Task: estimate the r²SCAN+rVV10 result for SnGeSiO6 (P2, #3).
Answer: volume per atom 17 A^3/atom

Task: estimate the MACE-MPA-0 (machine-learned potential) result for Lu2CdS4 (Fd-3m) (-1.6% biaxial strain in the (001) plane).
Answer: volume per atom 24 A^3/atom
In experiments on unstrained Lu2CdS4 (Fd-3m), the volume is 23.41 Å³/atom (diffraction).

Task: estimate the MACE-MPA-0 (machine-learned potential) result for CaIn2SbP (P63mc, #186).
Answer: volume per atom 29 A^3/atom

Task: estimate the DFT (PBEsol) result for CaCoO3 (Pm-3m, #221).
Answer: volume per atom 10 A^3/atom

Task: estimate the DFT (PBE) result for niobium monoxide (NbO) (Pm-3m, #221) (under biaxial strain of -2% in the (001) plane).
Answer: volume per atom 12 A^3/atom
As measured, unstrained NbO (Pm-3m) has a volume of 12.44 Å³/atom (diffraction).

Task: estimate the optB88-vdW result for PbMgSe2 (R-3m, #166) (1 GPa).
Answer: volume per atom 25 A^3/atom

Q: What does DFT (PBE) give for Ti4B3C (Pm, #6) (under biaxial strain of +0.8% in the (001) plane)?
A: The volume per atom is 10 A^3/atom.

Q: What does DFT-LDA give for Zr3Si2 (P4/mbm)?
A: The volume per atom is 18 A^3/atom.